HfIn2 in P4/mmm
functional: rVV10
density of states within about 0.2 eV of the Fermi level: 0.696 states/eV per atom
mean Fermi velocity: 5.170 10⁵ m/s

YScAu2Ga2 in P-3m1, on the lattice of YScCu2Ga2
functional: r2SCAN
density of states within about 0.2 eV of the Fermi level: 0.315 states/eV per atom
Drude plasma energy (mean over directions): 4.583 eV
Drude plasma energy (in the basal plane): 4.731 eV
Drude plasma energy (along c): 4.273 eV
resistivity times mean free path, ρλ (mean over directions): 17.34 10⁻¹⁶ Ω m²
resistivity times mean free path, ρλ (in the basal plane): 17.44 10⁻¹⁶ Ω m²

LaCo2B2 in I4/mmm, pressurized to 12 GPa
functional: optB88-vdW
density of states within about 0.2 eV of the Fermi level: 0.411 states/eV per atom

W2B in I4/mcm, +0.75% biaxial strain in the (110) plane
functional: AM05
density of states within about 0.2 eV of the Fermi level: 0.577 states/eV per atom

WSn in P6/mmm
functional: N12-SX
density of states within about 0.2 eV of the Fermi level: 0.395 states/eV per atom

L10 TaIr, uniaxial strain ε = +0.5% along [100]
functional: LDA
density of states within about 0.2 eV of the Fermi level: 0.710 states/eV per atom
mean Fermi velocity: 6.588 10⁵ m/s
energy relative to the unstrained cell: 0.463 meV/atom
uniaxial stress, positive in tension: 1.933 GPa

1T-SiTe2 in P-3m1
functional: r2SCAN+D3(BJ)
density of states within about 0.2 eV of the Fermi level: 0.396 states/eV per atom
mean Fermi velocity: 5.185 10⁵ m/s

ZrSi2 in Cmcm, -3% uniaxial strain along [100]
functional: LAK
density of states within about 0.2 eV of the Fermi level: 0.210 states/eV per atom

SrMgIn3 in I-4m2
functional: AM05+SOC
density of states within about 0.2 eV of the Fermi level: 0.273 states/eV per atom

PtAg3 in Pm-3m, at 8 GPa
functional: HSE06
density of states within about 0.2 eV of the Fermi level: 0.223 states/eV per atom
mean Fermi velocity: 10.44 10⁵ m/s

Hf3Rh2Cu in P4/mmm
functional: HSE06
density of states within about 0.2 eV of the Fermi level: 0.542 states/eV per atom

LaNi2BiC in Cmcm
functional: PBEsol
density of states within about 0.2 eV of the Fermi level: 0.723 states/eV per atom
shear modulus (Hill average): 41.80 GPa
Young's modulus (Hill average): 109.8 GPa
Poisson's ratio (Hill average): 0.313
longitudinal speed of sound in a polycrystal: 4.117 km/s
transverse speed of sound in a polycrystal: 2.147 km/s

VHf2MoC4 in Pmmm
functional: HSE12s
density of states within about 0.2 eV of the Fermi level: 0.350 states/eV per atom

Ti2IrRh in Fm-3m
functional: PBEsol
density of states within about 0.2 eV of the Fermi level: 1.321 states/eV per atom
mean Fermi velocity: 3.279 10⁵ m/s
Drude plasma energy (mean over directions): 5.926 eV
resistivity times mean free path, ρλ (mean over directions): 5.694 10⁻¹⁶ Ω m²

Mg2Sc2Cu in I4/mmm
functional: HSE03
density of states within about 0.2 eV of the Fermi level: 0.477 states/eV per atom

ScRu2Ga in Fm-3m, in the unit cell of ScCu2Ga
functional: r2SCAN
density of states within about 0.2 eV of the Fermi level: 1.055 states/eV per atom
mean Fermi velocity: 3.650 10⁵ m/s
Drude plasma energy (mean over directions): 5.594 eV
resistivity times mean free path, ρλ (mean over directions): 6.536 10⁻¹⁶ Ω m²

FeCo4Pd in P3m1, in the unit cell of FeCo4Ni
functional: TASK
density of states within about 0.2 eV of the Fermi level: 0.812 states/eV per atom
spin polarisation near the Fermi level: -69.86 %
largest spin moment on one atom: 2.805 μB

AgCu in P4/nmm, in the unit cell of RhCu
functional: MS0
density of states within about 0.2 eV of the Fermi level: 0.250 states/eV per atom

Mn3ZnC in Pm-3m
functional: r2SCAN
density of states within about 0.2 eV of the Fermi level: 0.380 states/eV per atom
spin polarisation near the Fermi level: -13.70 %
largest spin moment on one atom: 3.188 μB
measured: ordered moment = 1.3 μB (powder, for Mn, 295 K, neutron diffraction)

Si3C in Pmn2_1, ε_biax = -1% in the (100) plane
functional: MS-B86bl
density of states within about 0.2 eV of the Fermi level: 0.055 states/eV per atom
energy relative to the unstrained cell: 3.306 meV/atom
mean in-plane stress, positive in tension: -3.533 GPa

Zr2WSi6 in C222
functional: r2SCAN
density of states within about 0.2 eV of the Fermi level: 0.224 states/eV per atom

Mo5RuRhAl in Pmm2
functional: PBEsol
remark: doubtful
density of states within about 0.2 eV of the Fermi level: 0.437 states/eV per atom

TiHfSSe3 in P3m1
functional: LDA
density of states within about 0.2 eV of the Fermi level: 0.170 states/eV per atom

Ta3W2Co in P4/mmm
functional: LDA
density of states within about 0.2 eV of the Fermi level: 0.874 states/eV per atom

NbWGe2Si2 in P4mm
functional: HSE03+SOC
density of states within about 0.2 eV of the Fermi level: 0.211 states/eV per atom

LaYAuPd in F-43m, in the unit cell of LaYIrPd
functional: OFR2
density of states within about 0.2 eV of the Fermi level: 0.766 states/eV per atom
mean Fermi velocity: 4.657 10⁵ m/s

FrPtF6 in R-3m, -1% biaxial strain in the (0001) plane
functional: r2SCAN
density of states within about 0.2 eV of the Fermi level: 1.610 states/eV per atom
energy relative to the unstrained cell: 0.072 meV/atom
mean in-plane stress, positive in tension: -0.182 GPa

Ga3PSb2 in P3m1, pressurized to 2 GPa
functional: WC
density of states within about 0.2 eV of the Fermi level: 0.043 states/eV per atom

Nb2MoCo in P4/mmm, uniaxial strain ε = +3.6% along [001]
functional: PBEsol+SOC
density of states within about 0.2 eV of the Fermi level: 0.913 states/eV per atom
largest spin moment on one atom: 1.103 μB
largest orbital moment on one atom, in size: 0.072 μB

Ag4Si in Cmmm
functional: WC
density of states within about 0.2 eV of the Fermi level: 0.341 states/eV per atom

W2TiSiC4 in P3m1, (0001) plane strained biaxially by +2%, remaining dimensions unchanged
functional: PBEsol
density of states within about 0.2 eV of the Fermi level: 0.476 states/eV per atom
energy relative to the unstrained cell: 13.71 meV/atom
mean in-plane stress, positive in tension: 8.690 GPa

ZnGe in P-1, in the unit cell of AlGe
functional: LDA
density of states within about 0.2 eV of the Fermi level: 0.493 states/eV per atom
mean Fermi velocity: 7.036 10⁵ m/s
Drude plasma energy (mean over directions): 6.420 eV
resistivity times mean free path, ρλ (mean over directions): 10.26 10⁻¹⁶ Ω m²